{"formula": "LaScAl2O6", "sg": "Imm2", "case": "(100) surface, 10.6 Å film", "xc": "PET-OMat-S (machine-learned potential)", "remark": "doubtful: the cells may differ in a second way, such as a distortion that only some of them made, so their differences needn't come from the stated change", "specific surface energy [J m-2]": 1.06}
{"formula": "Ag₂F", "sg": "P3̄m1", "xc": "DFT-LDA", "volume per atom [Å³/atom]": 13.7, "experiment": "volume = 14.56 Å³/atom (diffraction)"}
{"formula": "ordered GeS₀.₅Se₀.₅", "sg": "Pmc2₁", "case": "ultrathin sheet, 1L", "xc": "r2SCAN meta-GGA", "VBM depth below vacuum [eV]": 4.94, "experiment": "GeS0.5Se0.5 (alloy, Pnma): ionisation energy = 5.6 eV (XPS)"}
{"formula": "YTiSi", "sg": "P4/nmm", "case": "neutral missing Ti atom, supercell of 24 atoms", "xc": "r2SCAN meta-GGA", "D(E) averaged from about 0.4 eV below to about 0.4 eV above E_F [states/eV per atom]": 0.743, "near-E_F spin polarization [%]": -15.93, "highest spin magnetic moment among all atomic sites [Bohr magnetons]": 0.753}
{"formula": "monoclinic NaOH", "sg": "P21/m", "case": "(010) surface, 8.4 Å film", "xc": "DFT (PBEsol)", "EA [eV]": 1.52}
{"formula": "Zn₂PI", "sg": "R3m", "case": "ultrathin sheet, 1L", "xc": "PBE+D3(BJ)", "cleavage energy [J m-2]": 0.32}
{"formula": "WMo₂", "sg": "Fmmm", "case": "(001) face, 13.3 Å thick", "xc": "PW91", "WF [eV]": 4.14}
{"formula": "TiW₂NiGe₈", "sg": "Pm", "xc": "PET-OMat-S (machine-learned potential)", "bulk modulus K [GPa]": 114}
{"formula": "Co₂Ni₃", "sg": "Immm", "case": "(001) face, 18.4 Å thick", "xc": "DFT (PBEsol)", "net magnetization [μB/atom]": 1.04}
{"formula": "ordered In₀.₅Al₀.₅As", "sg": "P3m1", "case": "(112̄0) face, 4.1 Å thick", "xc": "DFT-LDA", "specific surface energy [J m-2]": 0.60}
{"formula": "ordered W₀.₅Mo₀.₅SSe", "sg": "Cm", "case": "ultrathin sheet, 1L", "xc": "SCAN", "remark": "doubtful", "EA [eV]": 3.67}
{"formula": "HfZrSi2O8", "sg": "Pm", "xc": "MACE-MPA-0 (machine-learned potential)", "volume per atom [Å³/atom]": 11.0}
{"formula": "SnGe2SeTe2", "sg": "P3m1", "case": "(11-20) surface, 4.2 Å film", "xc": "PW91", "remark": "doubtful: it includes the strain energy of another functional's geometry", "specific surface energy [J m-2]": 0.18}
{"formula": "ordered BaZr₀.₅Hf₀.₅O₃", "sg": "P4/mmm", "case": "neutral missing Ba atom, supercell of 30 atoms", "xc": "DFT (PBEsol)", "average outward movement of the atoms coordinating the defect site [Å]": 0.091, "largest displacement magnitude among host-lattice atoms [Å]": 0.120}
{"formula": "ordered Sn₀.₂₅Si₀.₂₅Ge₀.₅SSe", "sg": "Pm", "case": "neutral antisite Sn on the S sublattice (next to 2 Ge and 1 Si), relative to the pure elements, supercell of 24 atoms", "xc": "r²SCAN+rVV10", "remark": "doubtful: it includes the strain energy of another functional's geometry", "E_f [eV]": 0.81}
{"formula": "corundum-type Rh₂O₃", "case": "(0001) face, 7.0 Å thick", "xc": "WC", "EA [eV]": 4.62}
{"formula": "InGaAlAs₃", "sg": "Pmm2", "xc": "DFT (PBEsol)", "heat of formation [eV/atom]": -0.30}
{"formula": "YSc2AlN4", "sg": "Cm", "case": "(010) surface, 7.9 Å film", "xc": "DFT (PBEsol)", "VBM depth below vacuum [eV]": 3.31}
{"formula": "hcp Co", "case": "substitutional Fe dopant, on 1 of 36 sublattice sites", "xc": "r2SCAN meta-GGA", "remark": "doubtful: it includes the strain energy of another functional's geometry", "substitution energy E_sub [eV]": 0.12}
{"formula": "PtAuIn₄", "sg": "R3̄m", "case": "neutral antisite Au on the Pt sublattice, supercell of 24 atoms", "xc": "DFT (PBE)", "D(E) averaged from about 0.4 eV below to about 0.4 eV above E_F [states/eV per atom]": 0.346}
{"formula": "CoZnTe2", "sg": "P-4m2", "case": "under +3% of biaxial strain in the (001) plane", "xc": "DFT (PBEsol)", "highest spin magnetic moment among all atomic sites [Bohr magnetons]": 1.667}
{"formula": "CoAl", "case": "(110)-oriented film, roughly 10 Å in thickness, outermost Al sites occupied by Hf", "xc": "r²SCAN+rVV10", "WF [eV]": 4.31}
{"formula": "SiGe", "sg": "Pmma", "case": "(001) surface, 22.0 Å film, hydrogen-capped", "xc": "PBE+rVV10L", "EA [eV]": 3.88}
{"formula": "RuMo", "sg": "R3̄m", "case": "(112̄0) face, 5.5 Å thick", "xc": "PET-OMat-S (machine-learned potential)", "specific surface energy [J m-2]": 2.44}
{"formula": "ScTaC₂", "sg": "R3̄m", "case": "S-on-C substitution, on 1 of 14 sublattice sites", "xc": "r2SCAN meta-GGA", "substitution energy E_sub [eV]": -1.10}
{"formula": "diamond cubic Si", "sg": "Fd3̄m", "case": "(001) face, H-terminated 5.5 Å slab", "xc": "optB88-vdW", "theoretical band-gap energy [eV]": 2.29, "experiment": "bulk Si (crystalline, Fd-3m): band gap = 1.1 eV"}
{"formula": "ZrSn₂S₆", "sg": "C2/m", "case": "ultrathin sheet, 2 layers thick", "xc": "rev-vdW-DF2", "VBM depth below vacuum [eV]": 6.75}
{"formula": "reidite (ZrSiO₄)", "sg": "I4₁/a", "case": "(001) face, 13.1 Å thick", "xc": "DFT (PBEsol)", "specific surface energy [J m-2]": 1.09}
{"formula": "MnS", "sg": "R3̄m", "case": "As-on-S substitution, on 1 of 14 sublattice sites", "xc": "r2SCAN meta-GGA", "remark": "doubtful", "total spin moment per cell [Bohr magnetons]": 0.324, "highest spin magnetic moment among all atomic sites [Bohr magnetons]": 4.293}
{"formula": "ordered InP₀.₂As₀.₈", "sg": "R3m", "case": "(112̄0) face, 8.6 Å thick", "xc": "DFT (PBEsol)", "EA [eV]": 4.06}
{"formula": "PtPdSn8", "sg": "C222", "case": "(100) surface, 13.1 Å film", "xc": "DFT-LDA", "D(E) averaged from about 0.2 eV below to about 0.2 eV above E_F [states/eV per atom]": 0.519}
{"formula": "CdSb4", "sg": "P21/c", "case": "(001) surface, 18.1 Å film", "xc": "RPBE", "remark": "doubtful: the gap is so narrow that the bands may be crossed or inverted", "theoretical smallest valence-to-conduction band gap at the same k-point [eV]": 0.267}